First-principles data

PBE+U predicts that Cr<sub>3</sub>NaO<sub>6</sub> [Cc, monoclinic] has a formation energy of -2.1 eV per atom.

HSE06 predicts that CdCu<sub>2</sub>Sr<sub>2</sub>O<sub>2</sub>Se<sub>2</sub> [I4/mmm, tetragonal] (remark: doubtful: it includes the strain energy of another functional's geometry) has a formation energy of -1.4 eV per atom.

Experiment gives CuZr2 (I4/mmm) a formation enthalpy of -32.85 kJ/mol (high-temperature calorimetry). MACE-MPA-0 (machine-learned potential) gives CuZr<sub>2</sub> [I4/mmm, tetragonal] a formation energy of -0.1 eV per atom.

MACE-MPA-0 (machine-learned potential) gives ordered HgS<sub>0.25</sub>Se<sub>0.75</sub> [C2/m, monoclinic] a formation energy of 0.0 eV per atom.

WC predicts that Cu<sub>2</sub>AgPSe<sub>4</sub> [I-42m, tetragonal] has a formation energy of -0.1 eV per atom.

PBEsol gives Co<sub>5</sub>Cr<sub>2</sub>Ta [Cmmm, orthorhombic] a formation energy of 0.0 eV per atom.

PBEsol gives NiRh<sub>4</sub>Sr<sub>2</sub>Sb<sub>3</sub> [P-4m2, tetragonal] a formation energy of -0.6 eV per atom.

r2SCAN+rVV10 gives AlCr<sub>2</sub>ZrC<sub>2</sub> [P6<sub>3</sub>/mmc, hexagonal] a formation energy of -0.4 eV per atom.